Simulation summary

galena (PbS) in Fm-3m, (100) surface
functional: r²SCAN
surface energy: 0.25 J/m2

alpha-Ta2C in P-3m1, No. 164, (01-11) facet
functional: GGA-PBEsol
work function: 4.49 eV

cubic Mn7GeN2 in Fm-3m, No. 225, (100) facet
functional: r2SCAN+rVV10
surface energy: 1.36 J/m2

β-SiB3
functional: r²SCAN
formation energy: -0.04 eV/atom

orthorhombic Cr2V2C3 in Cmcm, No. 63
functional: r²SCAN
magnetic moment: 0.00 μB/atom

cubic NbZr7N8 in Fm-3m, No. 225
functional: r²SCAN
formation energy: -1.83 eV/atom

cubic CaSr3O4 in Pm-3m, No. 221, pH: 7
functional: a Pourbaix diagram (r2SCAN, with tabulated energies of ions and oxides)
driving force to decompose in water at pH 7 and 1.23 V: 0.97 eV per atom
share of its atoms other than O and H that dissolve or leave as gas at pH 7 and 1.23 V: 100 %
volume of the solids with oxygen that it turns into at pH 7 and 1.23 V, over its own: 0.0

orthorhombic MgPb2O5 in Cmcm, No. 63
functional: HSE06 with spin-orbit coupling where it matters, at 300 K
density-of-states mass of the electrons in HSE06: 0.23 mₑ